Computed values

Calculations on orthorhombic PdFe7 (space group No. 47) with vdW-DF-C09 yield a theoretical band gap of 0.00 eV.
Calculations on CoCuAuNi2 (space group P4mm) (-0.8% biaxial strain in the (001) plane) with HISS yield a theoretical band gap of 0.00 eV.
Calculations on Be2Mg3Se2Te3 (space group R3m) (-1% biaxial strain in the (0001) plane) with B3LYP yield a theoretical band gap of 2.70 eV.
With DFT-r2SCAN, we obtain for orthorhombic LiK2As (space group No. 63) a theoretical band gap of 1.14 eV.
Calculations on hexagonal Ta4SrO11 (space group No. 182) (at 16 GPa) with ωB97X yield a theoretical band gap of 10.56 eV.
Calculations on monoclinic C4H6 (space group No. 12) (-0.75% biaxial strain in the (001) plane) with HSE06+D3(BJ) yield a theoretical band gap of 6.08 eV.
With vdW-DF2, we obtain for tetragonal MgZnSiAl2 (space group No. 107) (+2% uniaxial strain along [110]) a theoretical band gap of 0.00 eV.
With DFT-HSE06, we obtain for trigonal Al2YInN4 (space group No. 156) (+3% biaxial strain in the (0001) plane, other dimensions held) a theoretical band gap of 2.22 eV.
With DFT-PBEsol, we obtain for BaGe2As2 (space group P42mc) a theoretical band gap of 0.00 eV.
Measurements on Cu3PSe4 (Pmn21) find a band gap of 1.35 eV (optical band gap). Calculations on orthorhombic Cu3PSe4 (copper selenophosphate) (space group No. 31) with DFT-HSE06 (remark: doubtful: the result may owe much to the strain of another method's geometry) yield a theoretical band gap of 1.13 eV.
With DFT-PBEsol, we obtain for rhombohedral ZnPtSr2 (space group No. 160) a theoretical band gap of 0.00 eV.
With DD-r²SCANH, we obtain for monoclinic C4H9NO4Se (space group No. 7) (+1.6% biaxial strain in the (001) plane) a theoretical band gap of 7.28 eV.
Calculations on trigonal PbScIO6 (space group No. 149) (on the lattice of GaPbIO6) with GW (G0W0@HSE06) yield a theoretical band gap of 4.76 eV.
Calculations on monoclinic Sn2ZrS4Se2 (space group No. 12) with B1WC yield a theoretical band gap of 1.20 eV.
Calculations on cubic TlAuRb2F6 (space group No. 225) with PBEsol+D3(BJ) yield a theoretical band gap of 0.00 eV.
Calculations on triclinic C10H12As2O8S2 (space group No. 2) with DFT-r2SCAN yield a theoretical band gap of 1.39 eV.
Calculations on orthorhombic SnGe2C4Si (space group No. 39) with HSEsol yield a theoretical band gap of 2.05 eV.
With DFT-HSE06, we obtain for rhombohedral Ag3GeF7 (space group No. 160) (-1.5% uniaxial strain along [11-20]) a theoretical band gap of 2.63 eV.
With HSE06+D3, we obtain for monoclinic Al2SeSCl2 (space group No. 6) (-1.2% uniaxial strain along [010]) a theoretical band gap of 4.71 eV.
Calculations on trigonal In2Au2Ni (space group No. 164) with DFT-r2SCAN yield a theoretical band gap of 0.00 eV.
Calculations on monoclinic C4OS5 (space group No. 7) (at 2 GPa) with vdW-DF2 yield a theoretical band gap of 1.42 eV.
Calculations on tetragonal Pb4CdS5 (space group No. 139) (+2% uniaxial strain along [100], other dimensions held) with evGW@r²SCAN yield a theoretical band gap of 1.29 eV.
With DFT-HSE06, we obtain for Sr4Ca2SnGeTe8 (space group C2/m) a theoretical band gap of 2.20 eV.
Calculations on tetragonal InRh2Cr (space group No. 139) with PBEsol+DMFT yield a theoretical band gap of 0.00 eV.